First-principles data

## triclinic CuIn3Se5 (P1, #1)
DFT-HSE06 results
computed band-gap energy: 1.2 eV
expt.: CuIn3Se5 (phase not stated): band gap = 1.18 eV (ordered vacancy compound)

## hexagonal antiperovskite Ba3SbN
DFT-HSE06 results
computed band-gap energy: 1.5 eV

## rutile tin(IV) oxide
DFT-HSE06 results
computed band-gap energy: 2.9 eV
expt.: band gap = 3.7 eV (rutile)

## SbSiTe3 (R-3)
DD-r2SCANH with spin-orbit coupling results
computed band-gap energy: 0.7 eV
expt.: band gap = 0.6 eV (powder, optical absorption edge)

## monoclinic BiSc6Se3 (P2_1/m, #11)
DFT-HSE06 results
computed band-gap energy: 0.0 eV

## Ba2SmInSe5 (Cmc21)
DFT-HSE06 results
remark: 4f levels left out
computed band-gap energy: 2.0 eV

## tetragonal Ag2ZnSiTe4 (I-4, #82)
DFT-HSE06 results
computed band-gap energy: 1.6 eV

## La4PdCu3 (Pmm2)
DFT-PBEsol results
computed band-gap energy: 0.0 eV